DFT results

BaPdO3 (No. 166)
functional: r²SCAN
calculated smallest direct gap: 0.92 eV

ZnHf(SO4)3 (No. 161)
functional: HSE06
calculated smallest direct gap: 6.71 eV
calculated SOC-corrected band gap: 6.64 eV
calculated direct band gap with SOC: 6.64 eV

BaLaInO4 (Pca21)
functional: r²SCAN
calculated smallest direct gap: 3.36 eV

Ba2NbVS6 (No. 12)
functional: HSE06
calculated smallest direct gap: 1.11 eV

C15H12N2O3 (No. 4)
functional: HSE06
calculated smallest direct gap: 4.49 eV
calculated SOC-corrected band gap: 4.49 eV

Sr2La2CuMnO8 (No. 12)
functional: HSE06
calculated smallest direct gap: 1.60 eV

Ag6(TeO6)(O2) (No. 148)
functional: HSE06
calculated smallest direct gap: 0.71 eV
calculated SOC-corrected band gap: 0.67 eV

Mg2VO3(PO4) (No. 8)
functional: HSE06
calculated smallest direct gap: 4.66 eV
calculated SOC-corrected band gap: 4.66 eV

Rb2CuCoCl6 (C2/m)
functional: r²SCAN+U
calculated smallest direct gap: 0.93 eV

Bi2FeAlO6 (No. 146)
functional: HSE06
calculated smallest direct gap: 3.50 eV
calculated SOC-corrected band gap: 3.31 eV

CaEuAuBi (F-43m)
functional: HSE06
calculated smallest direct gap: 0.25 eV

Na5YMo4O16 (No. 88)
functional: HSE06
calculated smallest direct gap: 5.38 eV
calculated SOC-corrected band gap: 5.38 eV

RbIO3 (Pmn21)
functional: HSE06
calculated smallest direct gap: 3.85 eV
calculated SOC-corrected band gap: 3.76 eV
calculated direct band gap with SOC: 3.76 eV
expt.: RbIO3 (R3m): optical gap 4.0 eV (at an unstated temperature), band gap 4.0 eV (powder)

Tl3Fe2S4 (No. 62)
functional: HSE06
calculated smallest direct gap: 2.11 eV
calculated SOC-corrected band gap: 1.89 eV

SiSe (silicon monoselenide) (No. 36)
functional: HSE06
calculated smallest direct gap: 1.13 eV
calculated SOC-corrected band gap: 1.01 eV

CdSbS2Br (No. 12)
functional: HSE06
calculated smallest direct gap: 2.33 eV
calculated SOC-corrected band gap: 2.26 eV
calculated direct band gap with SOC: 2.28 eV

(C4H6O6)(C4H4N2) (No. 1)
functional: HSE06
calculated smallest direct gap: 4.52 eV
calculated SOC-corrected band gap: 4.37 eV

Ag2SnTe2 (No. 15)
functional: HSE06
calculated smallest direct gap: 0.63 eV
calculated SOC-corrected band gap: 0.56 eV
calculated direct band gap with SOC: 0.61 eV

Ba2Zn2AsPO (No. 8)
functional: HSE06
calculated smallest direct gap: 1.56 eV
calculated SOC-corrected band gap: 1.53 eV

Na2Ag2PuSe4 (No. 12)
functional: HSE06
calculated smallest direct gap: 1.00 eV

Cs3HgH5 (No. 140)
functional: HSE06
calculated smallest direct gap: 3.74 eV
calculated SOC-corrected band gap: 3.69 eV
calculated direct band gap with SOC: 3.74 eV

LiBaAcO3 (Cmcm)
functional: r²SCAN
calculated smallest direct gap: 3.66 eV
calculated SOC-corrected band gap: 3.14 eV

CdZnS2 (P3m1)
functional: HSE06
calculated smallest direct gap: 2.49 eV
calculated SOC-corrected band gap: 2.48 eV

Fr2KTlCl6 (No. 225)
functional: HSE06
calculated smallest direct gap: 3.77 eV
calculated SOC-corrected band gap: 3.70 eV
calculated direct band gap with SOC: 3.76 eV

Fr2NaEuI6 (No. 225)
functional: HSE06
calculated smallest direct gap: 0.61 eV

skutterudite Ge3Ir2Se3
functional: HSE06
calculated smallest direct gap: 1.40 eV
calculated SOC-corrected band gap: 1.41 eV
calculated direct band gap with SOC: 1.41 eV

CuBrCl4 (No. 15)
functional: HSE06
calculated smallest direct gap: 1.21 eV

LiCaCoF6 (No. 15)
functional: GW (G0W0@r²SCAN)
calculated smallest direct gap: 4.18 eV
calculated SOC-corrected band gap: 4.18 eV
renormalisation factor Z at the valence-band maximum: 0.70
QP weight at the CBM: 0.67

Mg3Ga2S6 (No. 146)
functional: r²SCAN
calculated smallest direct gap: 2.57 eV

Li2PbSnBr6 (No. 146)
functional: HSE06
calculated smallest direct gap: 3.96 eV
calculated SOC-corrected band gap: 3.26 eV
calculated direct band gap with SOC: 3.30 eV

Na2LiPt2O6 (No. 12)
functional: HSE06
calculated smallest direct gap: 0.24 eV

Cs2CaCdAs2 (No. 115)
functional: HSE06
calculated smallest direct gap: 1.55 eV
calculated SOC-corrected band gap: 1.36 eV